Simulation summary

1. NiAs-type niobium(II) sulfide: LDA volume 14.8 Å³ per atom [experimental value: volume = 15.42 Å³/atom (diffraction)]
2. SnSiGe2 [P-4m2], uniaxial strain ε = -3% along [100]: rSCAN volume 24.4 Å³ per atom
3. cubic perovskite strontium tin oxide: rigid-ion Morse (force field) volume 13.5 Å³ per atom [experimental value: SrSnO3 (Pnma): volume = 13.13 Å³/atom (diffraction)]
4. BiCuSe2 [R-3m]: PBEsol volume 21.5 Å³ per atom
5. CsCl-type RuZr, at a pressure of 10 GPa: PET-OMAD-S (machine-learned potential) volume 16.0 Å³ per atom [experimental value: RuZr (Pm-3m) at ambient pressure: volume = 17.16 Å³/atom (diffraction)]
6. LiTaO3 [P4/mbm]: PBE volume 11.6 Å³ per atom [experimental value: LiTaO3 (R3c): volume = 10.57 Å³/atom (293 K, diffraction)]
7. VGaRb4F12 [P-3m1], uniaxial strain ε = -1.5% along [0001]: PBEsol volume 16.9 Å³ per atom
8. AgLiF2 [Pmn2_1]: SevenNet-0 (machine-learned potential) volume 13.7 Å³ per atom
9. CrO3 [Ama2]: SevenNet-0+D3(BJ) (machine-learned potential) volume 13.9 Å³ per atom [experimental value: volume = 14.71 Å³/atom (diffraction)]
10. BaPbZr2O6 [Pm]: PBEsol volume 14.6 Å³ per atom
11. In4PAs3 [I-42m]: GFN1-xTB (tight binding) volume 27.7 Å³ per atom
12. PbF2 [Fm-3m], +2.4% biaxial strain in the (001) plane: SCAN volume 17.1 Å³ per atom [experimental value: unstrained PbF2 (Fm-3m): volume = 18.02 Å³/atom (diffraction)]
13. SnGe3Si2N8 [Pm], (010)-plane biaxial strain: -0.5%: PBE volume 12.5 Å³ per atom
14. HfZr2TiO8 [P-42m]: MACE-MPA-0 (machine-learned potential) volume 11.2 Å³ per atom
15. VMoS4 [P-6m2], at a pressure of 2 GPa: rev-vdW-DF2 volume 16.8 Å³ per atom
16. AgCuCl2 [P-4m2], at a pressure of 1 GPa: MACE-MPA-0 (machine-learned potential) volume 23.1 Å³ per atom
17. MgZnO2 [P3m1]: PBEsol volume 11.8 Å³ per atom
18. AlGa2N3 [P3m1], uniaxial strain ε = -1.5% along [11-20]: CHGNet 0.3.0 (machine-learned potential) volume 11.3 Å³ per atom
19. TaS4 [P4/mcc]: SCAN volume 18.6 Å³ per atom
20. TiZrHfN3 [P-6m2], (0001)-plane biaxial strain: +0.5%: PET-OMAD-S (machine-learned potential) volume 10.9 Å³ per atom
21. Cd3SSeTe [P3m1]: PBE volume 30.6 Å³ per atom
22. NbTiGe2Si2 [C2]: SevenNet-l3i5 (machine-learned potential) volume 15.4 Å³ per atom
23. SnInAg2 [P3m1], (0001)-plane biaxial strain: -1.6%: PBEsol volume 20.6 Å³ per atom
24. Mn3SnC [Pm-3m]: r2SCAN (remark: doubtful) volume 14.2 Å³ per atom